Simulation summary

compound; space group; method; remark; largest atom-resolved magnetic moment [Bohr magnetons]; magnetization [T]; energy gain of the FM state over the most stable alternative spin configuration [meV per magnetic atom]; experimental value
NiBaF4; #36; r²SCAN+U; -; 1.73; 0.00; -30; ordered moment 1.96 μB (for Ni, 4.2 K, powder neutron diffraction)
Mn3Cs6Cl14; #143; r²SCAN+U+rVV10; the magnetic order is undecided; 4.32; 0.19; 0.0; -